When rhombohedral BiFeIn2O6 in No. 146 is calculated with r²SCAN+U, the atomic volume is 12.9 A^3/atom.
When Sr2ZrTiO6 in I4/m is calculated with DFT (r2SCAN), the atomic volume is 12.9 A^3/atom.
We ran DFT (r2SCAN) on xenotime-type lutetium phosphate and found that its atomic volume is 11.5 A^3/atom. In experiments on it, the volume is 11.40 Å³/atom (diffraction).
We ran DFT (r2SCAN) on rhombohedral ordered Ga1.5Al0.5O3 in No. 148 and found that its atomic volume is 9.3 A^3/atom.
We ran r²SCAN+rVV10 on monoclinic Sr2P2Se6 in No. 14 and found that its atomic volume is 26.7 A^3/atom. Measurements on it find a volume of 26.68 Å³/atom (diffraction).
When triclinic PbCuAsO4 in No. 2 is calculated with DFT (r2SCAN), the atomic volume is 15.3 A^3/atom.
We ran DFT (r2SCAN) on ringwoodite (magnesium orthosilicate) and found that its atomic volume is 9.4 A^3/atom. In experiments on Mg2SiO4 (Fd-3m), the volume is 9.36 Å³/atom (diffraction).
When Tl2CeSb2S6 in C2/m is calculated with r²SCAN+rVV10, the atomic volume is 27.9 A^3/atom.
We ran r²SCAN+U on orthorhombic Ag2CrF5 in No. 71 and found that its atomic volume is 13.6 A^3/atom.
We ran DFT (r2SCAN) on tetragonal YB2C2 in No. 127 and found that its atomic volume is 10.2 A^3/atom.
When Y15HfO24 in C2 is calculated with DFT (r2SCAN), the atomic volume is 14.8 A^3/atom.
We ran DFT (r2SCAN) on monoclinic Sc3RuC4 in No. 12 and found that its atomic volume is 11.5 A^3/atom. When it is measured, the volume is 11.50 Å³/atom (293 K, diffraction).
When CsLaNb2O7 in P4/mmm is calculated with DFT (r2SCAN), the atomic volume is 15.7 A^3/atom. Experiment gives CsLaNb2O7 (P4/mmm) a volume of 15.49 Å³/atom (296 K, diffraction).
When trigonal Ni2PdSb6 in No. 162 is calculated with DFT (r2SCAN), the atomic volume is 22.1 A^3/atom.
We ran DFT (r2SCAN) on BaSn2O3 in C2 and found that its atomic volume is 21.3 A^3/atom.
We ran DFT (r2SCAN) on CaSiAs2 in I-42d and found that its atomic volume is 24.2 A^3/atom.